Formula  Symmetry  System  observed  Method  Remark  Result
PdPtFe₂  Pmmm, orthorhombic  -  -  BLYP  doubtful: it includes the strain energy of another functional's geometry  ΔE_f -0.1 eV/atom
CdMgPI  P3m1, trigonal  -  -  PBE+D3(BJ)  -  C33 30.22 GPa; C44 1.16 GPa
BiInSb2Te6  -  sheet  -  PBEsol  doubtful  E_vac − E_VBM 5.0 eV
HfSi₅C₄Ge₂  Pmm2, orthorhombic  -  -  PET-OMat-S (machine-learned potential)  -  ΔE_f 0.1 eV/atom
SnZr₂Sr₃O₉  P4/mmm, tetragonal  at 4 gigapascals  -  PET-MAD-S 1.6 (machine-learned potential)  -  cell volume per atom 14 Å³ per atom
10H-ZnS  P63mc  +3% biaxial strain in the (10-10) plane  unstrained ZnS (hexagonal, P63mc): density 3980 kg/m³ (298 K); unstrained ZnS (wurtzite 10H, P63mc): a = 3.824, c = 31.2 Å  PBE  -  lattice constant c 32.40 Å; crystallographic density D_x 3.861 g/cm^3; average nearest-neighbor distance 2.367 Å; min. Zn–1NN distance 2.367 Å; distance from zinc to the furthest atom in its first coordination sphere 2.409 Å; out-of-plane strain normal to (101̄0) -2.199 %
ordered Mg₀.₇₅Zn₀.₂₅O  Pm3̄m, cubic  -4.5% [111] uniaxial strain  -  LDA  -  conduction-band effective mass 0.27 m_0
Sn₂GePb  R3m, rhombohedral  -  -  PET-MAD-S 1.6 (machine-learned potential)  -  ΔE_f 0.1 eV/atom
AlScSi2O7  C2  -  -  HSE06  -  calculated band gap E_g 6.7 eV
NiIrPt₂Si₄  Pm, monoclinic  +1.5% [001] uniaxial strain  -  LDA  -  density of states within about 0.2 eV of the Fermi energy 0.259 states/eV per atom
ordered AlP₀.₇₅As₀.₂₅  Amm2, orthorhombic  -3.6% biaxial strain parallel to (001)  -  r2SCAN  -  calculated E_g^dir 1.787 eV
ordered Rb₃Ga₀.₅Al₀.₅O₃  Cm, monoclinic  -2.4% biaxial strain parallel to (001)  -  PBE  -  cell volume per atom 20 Å³ per atom
CuGaS2  P4/mmm  -0.8% uniaxial strain along [001]  unstrained CuGaS2 (I-42d): volume 18.75 Å³/atom (diffraction)  PBE+D3(BJ)  -  cell volume per atom 15 Å³ per atom
Mg3Zn3SSe5  P3m1  -  -  PET-OMAD-S (machine-learned potential)  -  ΔE_f -0.9 eV/atom
AlGa3N3As  Cm  -  -  r2SCAN  -  ΔE_f -0.5 eV/atom
AuNaClBr  R3m, rhombohedral  -  -  MACE-MPA-0 (machine-learned potential)  -  ΔE_f -0.9 eV/atom
MgZnGe2Sb4  I-4  -  -  MACE-MPA-0 (machine-learned potential)  -  polycrystalline shear modulus in the Voigt-Reuss-Hill approximation 11.60 GPa; Hill Young's modulus E_H 32.01 GPa; C11 54.13 GPa; C12 40.49 GPa; C13 39.57 GPa; C33 52.82 GPa
CdZnW2O8  P2  +3% biaxial strain in the (010) plane  -  PBEsol  doubtful  m_h* (harmonic average over directions) 1.472 m_0
Mg₄As₂S  P6̄m2, hexagonal  50% unlike-species pairs, P6̄m2 ordering  -  PBE  -  calculated band gap E_g 0.0 eV
Td-tantalum iridium tetratelluride  -  +1% biaxial strain parallel to (001)  -  r2SCAN+D3(BJ)  -  distance from tellurium to the furthest atom in its first coordination sphere 2.941 Å; out-of-plane strain normal to (001) -1.938 %
β-trisilicon tetranitride  -  -  -  MACE-MPA-0 (machine-learned potential)  -  ΔE relative to P31c -6.05 meV/atom
ordered Zn₁.₅Cd₀.₅Sn₀.₅Si₀.₅O₄  R3m, rhombohedral  -  -  PBEsol  doubtful  mean electronic dielectric constant ε_∞ 4.735; isotropically averaged refractive index n(λ → ∞) 2.176
gallium mononitride  -  +1.2% biaxial strain parallel to (0001)  -  SevenNet-0 (machine-learned potential)  -  min. optical phonon freq. at Γ (imag. as negative) 136.0 cm^-1
Sc2InN3  Immm  -3.6% uniaxial strain along [100]  -  SevenNet-l3i5 (machine-learned potential)  -  E_strain 15.20 meV/atom; uniaxial stress (tension positive) -11.41 GPa
ZrPtSe4  P2/c  +1% biaxial strain in the (100) plane  -  HSE06@PBE  -  calculated band gap E_g 0.7 eV
ordered KBr₀.₇₅Cl₀.₂₅  Im3̄m, cubic  -  -  r2SCAN+D4  -  bulk modulus K 20 GPa
Sn  R-3  -  -  LDA  -  density of states within about 0.2 eV of the Fermi energy 0.246 states/eV per atom
Nb₂VZrHfN₅  Imm2, orthorhombic  -  -  PBE  -  ΔE_f -1.3 eV/atom
ordered Ta₀.₅Nb₀.₅As₀.₂₅P₀.₇₅  C2, monoclinic  -1% [100] uniaxial strain  -  r2SCAN  doubtful  density of states within about 0.2 eV of the Fermi energy 0.093 states/eV per atom
3R-moly disulfide  R3m, rhombohedral  under +0.75% shear between [0001] and [112̄0]  MoS2 (P63/mmc): electron mass 0.85 m_e (approximate, electron-doped surface layer, density of order 1e13 cm-2, ARPES)  PBE+D3(BJ)  doubtful: the result may have an error that comes from the set-up or the analysis  conduction-band effective mass 0.62 m_0
CSi₂  P3m1, trigonal  -  -  rev-vdW-DF2  -  density of states within about 0.4 eV of the Fermi energy 0.203 states/eV per atom
TiSSe  C2/m  -  -  PBE+D3(BJ)  -  cell volume per atom 19 Å³ per atom